DFT-LDA gives Pd2Mo2VTi [Imma, orthorhombic] a calculated E_gap of 0.0 eV. DFT (PBEsol) gives AlNiRh [Fmmm, orthorhombic] a volume per atom of 15 Å³ per atom. PET-OMat-S+D3(BJ) (machine-learned potential) predicts that a V_Te^{0} center (6-fold site) in Te2Se [R3m, rhombohedral] (Te-rich environment, 48 atoms per supercell) has an E_f of 0.9 eV. r²SCAN+D3(BJ) gives a V_Cl^{0} center (site 1 of 3) in tantalum(IV) chloride [C2/m, monoclinic] (Cl-rich environment, 40 atoms per supercell) an E_f of 4.3 eV. rMS-RPBEl predicts that the (1 1 0) surface of GaFe2Ti3 [P4/mmm, tetragonal] (6.2 Å thick) (remark: doubtful: it includes the strain energy of another functional's geometry) has a surface energy per unit area of 2.2 J m-2. In experiments on YAlO3 (P63/mmc), the volume is 12.34 Å³/atom (diffraction). r2SCAN meta-GGA gives yttrium monoaluminate [Imma, orthorhombic] a volume per atom of 10 Å³ per atom. HSE06 hybrid DFT predicts that the (1 0 0) surface of CCOC [I4/mmm, tetragonal] (9.6 Å thick) (remark: doubtful) has a workfunction of 4.6 eV. In experiments on undoped PbHfO3 (perovskite, Pbam), the band gap is 3.4 eV (optical measurement). PBEsol0 predicts that a neutral O vacancy in PbHfO3 [R3m] (35-atom cell) (remark: doubtful) has a calculated largest spacing between adjacent energy levels near the Fermi level of 2.269 eV. HSE12s+SOC predicts that the (100) surface of Zr2PdH2 [I4/mmm] (7.9 Å film) (remark: doubtful: it includes the strain energy of another functional's geometry) has a surface energy per unit area of 1.8 J m-2. DFT (PBEsol) gives an In_La^{0} center (next to 3 Ge and 4 In) in InLa2Ge [Amm2, orthorhombic] (28-atom simulation cell) a density of states N(E) averaged over approximately EF ± 0.4 eV of 0.830 states/eV per atom. Measurements on bulk BaTiO3 (P4mm) find a band gap of 3.2 eV. HSE06 hybrid DFT gives the (0 0 1) surface of barium titanium oxide [C2/m, monoclinic] (18.1 Å thick) a calculated E_gap of 4.8 eV. optPBE-vdW gives a W_Hf center in V2Ti2HfN5 [I4/mmm, tetragonal] (1/5 substitution) (remark: doubtful: the cells may differ in a second way, such as a distortion that only some of them made, so their differences needn't come from the stated change) a density of states N(E) averaged over approximately EF ± 0.4 eV of 0.519 states/eV per atom. SCAN+rVV10 gives a Ni_Pt center in a sheet of PdPtTe3S (1/4 substitution) (remark: doubtful) a workfunction of 4.5 eV. r²SCAN+SOC predicts that the (0001) surface of Ir3V [P63/mmc, hexagonal] (6.5 Å thick) has a workfunction of 5.4 eV. EAM (force field) predicts that the (1 0 0) surface of Cu2PtFe [I-4m2, tetragonal] (7.4 Å thick) has a surface energy per unit area of 2.1 J m-2. HSE06 hybrid DFT gives Zn3Cd3Te4Se2 [Cm, monoclinic] a calculated E_gap of 1.2 eV.